MACE-MPA-0 (machine-learned potential) run on Ti4NbCo [P4/mmm] (remark: doubtful: it relaxed to a cell whose proportions differ from the given one's by over 8%) finished: G_VRH = 21.11 GPa, Young's modulus (Voigt–Reuss–Hill average) = 60.36 GPa, elastic modulus C11 = 183.0 GPa, elastic modulus C12 = 123.5 GPa, elastic modulus C13 = 131.5 GPa, elastic modulus C33 = 158.4 GPa
r2SCAN run on TiPdGe [P6̄2m, no. 189], uniaxial strain ε = +1% along [112̄0] finished: volume = 15.6 Å3/atom; vs measured: unstrained TiPdGe (P-62m): volume = 15.52 Å³/atom (293 K, diffraction)
PBEsol run on orthorhombic chromium monoboride, +2.25% [001]/[010] shear strain finished: mean density of states in a window of roughly ±0.2 eV centred on EF = 0.665 states/eV per atom, average band velocity magnitude at EF = 3.415 10⁵ m/s, strain energy per atom = 3.055 meV/atom, shear component of the stress tensor = 5.364 GPa
HSE06 run on ordered FrBr₀.₇₅I₀.₂₅ [Cmmm, no. 65] finished: volume = 55.1 Å3/atom
LDA run on CsRbWF₆ [P3m1, no. 156] finished: mean density of states in a window of roughly ±0.2 eV centred on EF = 1.654 states/eV per atom
r2SCAN run on ordered Ge₀.₂Si₀.₈C [I4̄, no. 82] finished: elastic modulus C13 = 129.1 GPa, elastic modulus C33 = 400.1 GPa, elastic modulus C44 = 249.6 GPa, νH = 0.157, calculated Vickers hardness (empirical relation) = 29.46 GPa, longitudinal sound speed in the polycrystalline material = 11.19 km s⁻¹
PET-OMAD-S (machine-learned potential) run on TiNb₃B₄ [Pmm2, no. 25] finished: softest optical mode frequency at q = 0 (negative if unstable) = 144.7 cm^-1
PBEsol run on InGa₂P₃ [I4̄m2, no. 119], (001) plane strained biaxially by +1.2% finished: volume = 22.0 Å3/atom
LDA run on Cu₆InSn [P6̄m2, no. 187], in the Ni₆InSn lattice finished: mean density of states in a window of roughly ±0.2 eV centred on EF = 0.273 states/eV per atom
r2SCAN run on CsIrO₂ [P3̄m1, no. 164] finished: static dielectric constant ε0 = 13.8
PBEsol run on HfTi3C2N2 [Pmmm] finished: B0 = 273 GPa
PET-OMAD-S (machine-learned potential) run on CsNaLiLaI₆ [R3, no. 146] finished: maximum phonon frequency at Γ (simulation cell) = 197.7 cm^-1, E_mix (ref. CsNa₂LaI₆ and CsLi₂LaI₆, both R3) = -2.247 meV/atom
PBEsol run on Mg₄Te₂SSe [Pmm2, no. 25] finished: B0 = 43 GPa
r2SCAN run on BaMgCu [P-6m2] finished: bulk resistivity × MFP, basal plane = 16.76 10⁻¹⁶ Ω m², ρ × λ parallel to the c axis = 21.52 10⁻¹⁶ Ω m²
HSE06 run on BaGa₂ [Fd3̄m, no. 227] finished: mean density of states in a window of roughly ±0.2 eV centred on EF = 0.405 states/eV per atom
LDA run on MgYSn₂ [P4/mmm, no. 123] finished: formation energy = -0.58 eV per atom